Simulation summary

| crystal | space group | system | theory | remark | result | measured |
|---|---|---|---|---|---|---|
| hexagonal NbSTe | P-6m2, #187 | cell parameters taken from TiSTe | rVV10 | - | electronic density of states near the Fermi level (within about 0.2 eV) 1.191 states/eV per atom | - |
| monoclinic Ir2PtNiSi4 | Pm, #6 | under biaxial strain of +2.4% in the (100) plane | PW91 | - | electronic density of states near the Fermi level (within about 0.2 eV) 0.172 states/eV per atom | - |
| rhombohedral CrNbN2 | R-3m, #166 | - | revPBE | - | electronic density of states near the Fermi level (within about 0.2 eV) 0.502 states/eV per atom; average electron speed at the Fermi level 4.694 10⁵ m/s; spin polarization near E_F 16.99 %; largest on-site spin moment 1.944 Bohr magnetons | - |
| L12 Ni3Mn | - | - | PBEsol | - | electronic density of states near the Fermi level (within about 0.2 eV) 1.086 states/eV per atom; average electron speed at the Fermi level 2.281 10⁵ m/s; spin polarization near E_F 6.05 %; largest on-site spin moment 3.144 Bohr magnetons | ordered moment 3.18 μB (for Mn, ordered alloy, average Mn moment) |
| hexagonal Zn5Ga | P-6m2, #187 | - | PBEsol | doubtful: the k-mesh, or the interpolation on it, may be too coarse | electronic density of states near the Fermi level (within about 0.2 eV) 0.272 states/eV per atom | - |
| hexagonal divanadium nitride | - | [11-20] axis strained uniaxially by -0.5% | PBEsol | - | electronic density of states near the Fermi level (within about 0.2 eV) 0.543 states/eV per atom; energy difference ΔE with respect to the unstrained lattice 0.301 meV/atom; applied uniaxial stress (σ > 0 for tension) -1.844 GPa | - |
| monoclinic RuCoNi | C2/m, #12 | [010] axis strained uniaxially by -1.5% | r2SCAN | - | electronic density of states near the Fermi level (within about 0.2 eV) 1.154 states/eV per atom; spin polarization near E_F -25.02 %; largest on-site spin moment 1.926 Bohr magnetons | - |
| rhombohedral PtNiSi4 | R-3m, #166 | cell parameters taken from CoNiSi4 | PBEsol | - | electronic density of states near the Fermi level (within about 0.2 eV) 0.277 states/eV per atom | - |
| Hf3TiCN3 | P4mm | +2% biaxial strain in the (110) plane | MS2 | - | electronic density of states near the Fermi level (within about 0.2 eV) 0.310 states/eV per atom | - |
| cubic CeLaRu4 | F-43m, #216 | under 16 GPa | MS2 | doubtful | electronic density of states near the Fermi level (within about 0.2 eV) 0.805 states/eV per atom | - |
| rhombohedral SnPbSTe | R3m, #160 | cell parameters taken from HgPbSTe | PBE | - | electronic density of states near the Fermi level (within about 0.2 eV) 0.349 states/eV per atom; average electron speed at the Fermi level 3.984 10⁵ m/s | - |
| Heusler VMn2Al | Fm-3m, #225 | - | r2SCAN | doubtful | electronic density of states near the Fermi level (within about 0.2 eV) 0.392 states/eV per atom; average electron speed at the Fermi level 4.535 10⁵ m/s; spin polarization near E_F 19.85 %; largest on-site spin moment 3.239 Bohr magnetons | ordered moment 1.5 μB (for Mn, give or take 0.3, by neutron diffraction) |
| tetragonal Hf2Mo3N5 | I4/mmm, #139 | - | PBEsol | - | electronic density of states near the Fermi level (within about 0.2 eV) 0.463 states/eV per atom | - |
| hexagonal MnS (manganese sulfide) | P6_3/mmc, #194 | under 7.5 GPa | PBE | - | electronic density of states near the Fermi level (within about 0.2 eV) 0.430 states/eV per atom; largest on-site spin moment 2.293 Bohr magnetons | MnS (α, Fm-3m) at ambient pressure: ordered moment 5 μB (for Mn, low temperature, neutron diffraction) |
| hexagonal ScNi5 | P6/mmm, #191 | [0001] axis strained uniaxially by -0.8% | RPBE | - | electronic density of states near the Fermi level (within about 0.2 eV) 0.966 states/eV per atom; spin polarization near E_F -39.20 %; largest on-site spin moment 0.412 Bohr magnetons; energy difference ΔE with respect to the unstrained lattice 0.755 meV/atom; applied uniaxial stress (σ > 0 for tension) -2.086 GPa | - |
| rhombohedral CoPd | R-3m, #166 | - | PW91 | - | electronic density of states near the Fermi level (within about 0.2 eV) 1.179 states/eV per atom; average electron speed at the Fermi level 3.334 10⁵ m/s; spin polarization near E_F -76.30 %; largest on-site spin moment 1.881 Bohr magnetons; ΔE (vs. P-6m2 phase) 4.71 meV/atom | CoPd (phase not stated): ordered moment 2 μB (for Co, neutron diffraction) |
| hcp Mg | P63/mmc | -1.6% biaxial strain in the (11-20) plane | PBE | - | electronic density of states near the Fermi level (within about 0.2 eV) 0.379 states/eV per atom | - |
| monoclinic ZrTi3Si3Ge | Pm, #6 | - | r2SCAN | - | electronic density of states near the Fermi level (within about 0.2 eV) 0.268 states/eV per atom | - |
| trigonal NiAl2 | P-3m1, #164 | [0001] axis strained uniaxially by -0.8% | PBEsol | - | electronic density of states near the Fermi level (within about 0.2 eV) 0.413 states/eV per atom; energy difference ΔE with respect to the unstrained lattice 0.821 meV/atom; applied uniaxial stress (σ > 0 for tension) -2.265 GPa | - |
| cubic CuRuCoNi | F-43m, #216 | - | r2SCAN | - | electronic density of states near the Fermi level (within about 0.2 eV) 0.512 states/eV per atom; average electron speed at the Fermi level 3.347 10⁵ m/s; spin polarization near E_F -38.11 %; largest on-site spin moment 2.160 Bohr magnetons | - |
| orthorhombic AgCuNiSn | Pmn2_1, #31 | - | PBEsol | - | electronic density of states near the Fermi level (within about 0.2 eV) 0.444 states/eV per atom | - |
| hexagonal CoCu | P-6m2, #187 | [11-20] axis strained uniaxially by +0.8% | PBE | - | electronic density of states near the Fermi level (within about 0.2 eV) 0.984 states/eV per atom; average electron speed at the Fermi level 3.184 10⁵ m/s; spin polarization near E_F -65.07 %; largest on-site spin moment 1.609 Bohr magnetons | - |
| monoclinic Fe3Ni4 | C2/m, #12 | under biaxial strain of -3% in the (100) plane | r2SCAN | - | electronic density of states near the Fermi level (within about 0.2 eV) 0.790 states/eV per atom; spin polarization near E_F -64.51 %; largest on-site spin moment 2.937 Bohr magnetons | - |
| orthorhombic Zr2NbGe6 | C222, #21 | cell parameters taken from Ta2NbGe6 | LDA | - | electronic density of states near the Fermi level (within about 0.2 eV) 0.274 states/eV per atom | - |
| cubic Mn3AlB | Pm-3m, #221 | under 10 GPa | r2SCAN | - | electronic density of states near the Fermi level (within about 0.2 eV) 0.542 states/eV per atom; spin polarization near E_F -0.72 %; largest on-site spin moment 3.015 Bohr magnetons | - |
| monoclinic ordered Zr0.5Ti0.5Se2 | P2/m, #10 | under biaxial strain of +0.5% in the (100) plane | LDA | - | electronic density of states near the Fermi level (within about 0.2 eV) 0.219 states/eV per atom; energy difference ΔE with respect to the unstrained lattice 0.468 meV/atom; mean biaxial stress (tension positive) 0.692 GPa | - |
| hexagonal HfTa3N4 | P-6m2, #187 | cell parameters taken from HfZr3N4 | WC | - | electronic density of states near the Fermi level (within about 0.2 eV) 0.343 states/eV per atom | - |
| cubic ordered Zr0.25Ti0.75N | Pm-3m, #221 | [001] axis strained uniaxially by +2% | RPBE | - | electronic density of states near the Fermi level (within about 0.2 eV) 0.456 states/eV per atom; energy difference ΔE with respect to the unstrained lattice 4.713 meV/atom; applied uniaxial stress (σ > 0 for tension) 7.171 GPa | - |
| trigonal AuAlTe2 | P3m1, #156 | ε_biax = -3.6% in the (0001) plane, all other strains zero | r²SCAN+D3(BJ) | - | electronic density of states near the Fermi level (within about 0.2 eV) 0.236 states/eV per atom; average electron speed at the Fermi level 3.486 10⁵ m/s | - |
| trigonal LiRu3S6 | P-3m1, #164 | - | PBE+D3(BJ) | - | electronic density of states near the Fermi level (within about 0.2 eV) 1.112 states/eV per atom; spin polarization near E_F -8.31 %; largest on-site spin moment 0.370 Bohr magnetons | - |
| tetragonal CoNiAl2 | P4/mmm, #123 | - | BLYP | - | electronic density of states near the Fermi level (within about 0.2 eV) 0.510 states/eV per atom; average electron speed at the Fermi level 4.512 10⁵ m/s; spin polarization near E_F 13.43 %; largest on-site spin moment 0.447 Bohr magnetons | - |
| monoclinic HfZrTi2N4 | C2/m, #12 | - | r2SCAN | - | electronic density of states near the Fermi level (within about 0.2 eV) 0.388 states/eV per atom | - |